Calculated properties

Within r2SCAN, Ba2IrO4 in I4/mmm (+3.6% shear strain between [100] and [001]) is found to have a calculated band gap of 0.00 eV. Experimentally, Ba2IrO4 (I4/mmm) has a band gap of 0.11 eV (film, 295 K, optical absorption edge).
La6Cu2SiGeSe14 in P3 (-2.4% [1-100] uniaxial strain) was studied in r2SCAN (remark: without LO-TO splitting), where its highest zone-center phonon equals 431 cm⁻¹.
Within PBEsol on HSE06 bands+SOC, NaIrS2 in P-3m1 is found to have an electron mobility at 300 K (mean over directions) of 146.4 cm²/(V s), an electron mobility at 300 K (in the basal plane) of 174.5 cm²/(V s), an electron mobility at 300 K (along c) of 90.19 cm²/(V s), a hole mobility at 300 K (mean over directions) of 29.94 cm²/(V s), a hole mobility at 300 K (in the basal plane) of 34.95 cm²/(V s) and a hole mobility at 300 K (along c) of 19.93 cm²/(V s).
Hf2Ir in I4/mcm was studied in HSE06, where its lowest optical phonon at the zone centre (negative if imaginary) equals 84.25 cm⁻¹.